Calculated properties

ScAgAu (space group I4mm) was studied in HSE (remark: without LO-TO splitting), where its highest zone-center phonon equals 217 cm-1.

Within HSE, SrCuPb (space group I41md) (on the lattice of SrCuGe) (remark: without LO-TO splitting) is found to have a highest zone-center phonon of 244 cm-1.

Within GGA-PBEsol, PbTiO3 (space group P21/m) (remark: without LO-TO splitting) is found to have a highest zone-center phonon of 798 cm-1. Experiment gives PbTiO3 (tetragonal perovskite, P4mm) a highest zone-centre phonon of 626.8 cm⁻¹ (ceramic, 300 K, unpolarised Raman).

Ca2AlAsO6 (space group Fm-3m) was studied in MACE-MPA-0 (machine-learned potential) (remark: without LO-TO splitting), where its highest zone-center phonon equals 821 cm-1.

wurtzite-stannite MgCu2SiS4 (+0.5% (001) biaxial strain) was studied in GGA-PBEsol (remark: without LO-TO splitting), where its highest zone-center phonon equals 507 cm-1.

YVO4 (space group I41/amd) (+3% shear strain between [001] and [100]) was studied in MACE-MPA-0+D3(BJ) (machine-learned potential) (remark: without LO-TO splitting), where its highest zone-center phonon equals 882 cm-1. Experimentally, unstrained YVO4 (I41/amd) has a highest zone-centre phonon of 891 cm⁻¹ (powder, FT-Raman).

RhPd2Sn (space group P4/mmm) was studied in HSEsol (remark: without LO-TO splitting), where its highest zone-center phonon equals 227 cm-1.

TiHfWC3 (space group Imm2) was studied in PET-OMAD-S (machine-learned potential) (remark: without LO-TO splitting), where its highest zone-center phonon equals 683 cm-1.

Within HISS, MnFeZn4 (space group P4/mmm) (remark: without LO-TO splitting) is found to have a highest zone-center phonon of 221 cm-1.

B2NP (space group Pmc21) was studied in GGA-PBEsol (remark: without LO-TO splitting), where its highest zone-center phonon equals 958 cm-1.

Ta2AlC MAX phase (space group P63/mmc) was studied in HSE (remark: without LO-TO splitting), where its highest zone-center phonon equals 693 cm-1.

Within GGA-PBEsol, stannite Cu2ZnSnS4 (ε_[100] = +0.75%, uniaxial) (remark: without LO-TO splitting) is found to have a highest zone-center phonon of 342 cm-1. As measured, unstrained Cu2ZnSnS4 (I-4) has a highest zone-centre phonon of 352 cm⁻¹ (single crystal, polarised Raman scattering).

Within r²SCAN, In4As2PSb (space group I-4) (+2% (001) biaxial strain) (remark: without LO-TO splitting) is found to have a highest zone-center phonon of 287 cm-1.

Within GFN1-xTB (tight binding), BeSe (space group P42/mnm) (remark: without LO-TO splitting) is found to have a highest zone-center phonon of 611 cm-1. As measured, BeSe (F-43m) has a highest zone-centre phonon of 501 cm⁻¹ (film, Raman scattering).

PtB (space group Cmcm) (using the NiB cell parameters) was studied in PET-OMat-S (machine-learned potential) (remark: without LO-TO splitting), where its highest zone-center phonon equals 853 cm-1.

WCu2Ni (space group P4/mmm) was studied in PET-OMat-S (machine-learned potential) (remark: without LO-TO splitting), where its highest zone-center phonon equals 218 cm-1.

Within r²SCAN, Pb2ZnSeS2 (space group C2/c) (remark: without LO-TO splitting) is found to have a highest zone-center phonon of 315 cm-1.

Ba2NiCuAs2 (space group P-6m2) was studied in PET-OMat-S (machine-learned potential) (remark: without LO-TO splitting), where its highest zone-center phonon equals 190 cm-1.

SrMoF6 (space group R-3) was studied in r²SCAN (remark: doubtful: the run may have ended in a false, metastable or unconverged electronic or spin state; without LO-TO splitting), where its highest zone-center phonon equals 641 cm-1.

Ga4NP2Bi (space group R3m) was studied in r²SCAN (remark: without LO-TO splitting), where its highest zone-center phonon equals 623 cm-1.

Within PBEsol+D3(BJ), RbO2Cl (space group Cmcm) (+5.4% shear deformation between [001] and [100]) (remark: without LO-TO splitting) is found to have a highest zone-center phonon of 824 cm-1.

KCdTlCl6 (space group P312) was studied in r²SCAN (remark: without LO-TO splitting), where its highest zone-center phonon equals 248 cm-1.

Within HSE, Mg3N2 (space group P-3m1) (remark: without LO-TO splitting) is found to have a highest zone-center phonon of 554 cm-1.

V4Cr (space group R-3m) (+0.75% shear strain between [11-20] and [0001]) was studied in GGA-PBEsol (remark: without LO-TO splitting), where its highest zone-center phonon equals 280 cm-1.